crystal & symmetry & functional & remark & result & experiment \\
\hline
tetragonal Cs$_{4}$Sb$_{2}$I$_{3}$Cl$_{9}$ & No. 99 & HSEsol & - & calculated smallest direct gap 0.76 eV; calculated band gap with SOC 0.63 eV; crystallographic density D$_{x}$ 3.90 g cm⁻³; decomposition energy ΔE$_{d}$ (compound minus competing phases) 32 meV per atom & - \\
rutile cobalt difluoride & - & r²SCAN+rVV10 & - & calculated smallest direct gap 1.77 eV & - \\
trigonal Cs$_{3}$Sn$_{3}$SiCl$_{13}$ & No. 147 & HSEsol & - & calculated smallest direct gap 4.85 eV; crystallographic density D$_{x}$ 2.32 g cm⁻³; decomposition energy ΔE$_{d}$ (compound minus competing phases) 51 meV per atom & - \\
GeH3I & Cmc21 & HSE06 & - & calculated smallest direct gap 4.55 eV & - \\
tetragonal RbAg$_{5}$S$_{3}$ & No. 125 & HSE06 & - & calculated smallest direct gap 0.51 eV & - \\
orthorhombic Ba$_{2}$Hf$_{3}$O$_{8}$ & No. 65 & PBE & - & calculated smallest direct gap 3.61 eV & - \\
trigonal K$_{4}$Nb$_{4}$V$_{2}$O$_{17}$ & No. 156 & r2SCAN & - & calculated smallest direct gap 2.07 eV & - \\
tetragonal Na$_{4}$Gd$_{2}$O$_{5}$ & No. 139 & r2SCAN & - & calculated smallest direct gap 1.57 eV & - \\
orthorhombic lead dihydroxide & No. 36 & HSE06 & - & calculated smallest direct gap 4.54 eV & - \\
monoclinic Na$_{5}$LiO$_{3}$ & No. 12 & PBE & - & calculated smallest direct gap 2.14 eV & - \\
triclinic HgVO$_{3}$ & No. 2 & HSE06 & - & calculated smallest direct gap 3.04 eV & - \\
CdCl2-type CoCl2 & R-3m & r²SCAN+U & - & calculated smallest direct gap 3.26 eV & optical gap 3.35 eV (single crystal, charge-transfer absorption edge) \\
rhombohedral MgCdPt$_{2}$O$_{6}$ & No. 146 & HSE06 & - & calculated smallest direct gap 3.46 eV & - \\
monoclinic K$_{2}$SnGeF$_{6}$ & No. 6 & HSE06 & - & calculated smallest direct gap 4.95 eV & - \\
hexagonal RbPbYF$_{6}$ & No. 174 & HSE06 & - & calculated smallest direct gap 6.29 eV & - \\
orthorhombic diantimony trioxide & No. 45 & HSE06 & - & calculated smallest direct gap 3.18 eV; calculated band gap with SOC 2.94 eV & Sb2O3 (Pccn): band gap 3.32 eV (powder, UV-Vis diffuse reflectance); Sb2O3 (phase not stated): band gap 4.2 eV \\
rhombohedral TlAcSe$_{2}$ & No. 166 & r²SCANh & - & calculated smallest direct gap 2.73 eV; crystallographic density D$_{x}$ 7.07 g cm⁻³ & - \\
trigonal B$_{5}$PS$_{4}$ & No. 156 & HSE06 & - & calculated smallest direct gap 3.47 eV; crystallographic density D$_{x}$ 2.37 g cm⁻³ & - \\
orthorhombic Li$_{2}$SiAs$_{2}$ & No. 43 & HSE06 & - & calculated smallest direct gap 2.27 eV & - \\
orthorhombic Cs$_{2}$Ni$_{3}$Se$_{4}$ & No. 69 & HSE06 & - & calculated smallest direct gap 2.31 eV & - \\
tetragonal RbSb$_{4}$F$_{13}$ & No. 87 & HSE06 & - & calculated smallest direct gap 6.22 eV & - \\
orthorhombic Dy$_{2}$O$_{2}$ICl & No. 63 & PBE & 4f levels left out & calculated smallest direct gap 4.52 eV & - \\
tetragonal CsAgBrCl$_{2}$ & No. 139 & HSEsol & - & calculated smallest direct gap 0.40 eV; crystallographic density D$_{x}$ 4.41 g cm⁻³; decomposition energy ΔE$_{d}$ (compound minus competing phases) 15 meV per atom & - \\
monoclinic AsOBr & No. 5 & HSE06 & - & calculated smallest direct gap 4.10 eV & - \\
Na4Li11Nb5O20 & P2/c & HSE06 & - & calculated smallest direct gap 5.70 eV; decomposition energy ΔE$_{d}$ (compound minus competing phases) 11 meV per atom & - \\
tetragonal CrSeF & No. 109 & PBE & - & calculated smallest direct gap 1.14 eV & - \\
LuYAg2Se4 & Imma & HSE06 & - & calculated smallest direct gap 2.79 eV & - \\
SiAsH & R-3 & HSE06 & - & calculated smallest direct gap 3.07 eV & - \\
rhombohedral Lu$_{3}$Y(BO$_{3}$)$_{4}$ & No. 160 & r2SCAN & - & calculated smallest direct gap 4.80 eV & - \\
orthorhombic aluminum oxide hydroxide & No. 36 & r²SCAN+D4 & - & calculated smallest direct gap 6.25 eV & - \\
SrTaO2N & Cc & HSE06 & - & calculated smallest direct gap 2.43 eV; crystallographic density D$_{x}$ 7.95 g cm⁻³; decomposition energy ΔE$_{d}$ (compound minus competing phases) -39 meV per atom & SrTaO2N (tetragonal perovskite, I4/mcm): band gap 2.1 eV (powder, diffuse reflectance) \\
cubic double perovskite Ba$_{2}$AgIO$_{6}$ & - & HSE06 & - & calculated smallest direct gap 1.68 eV & - \\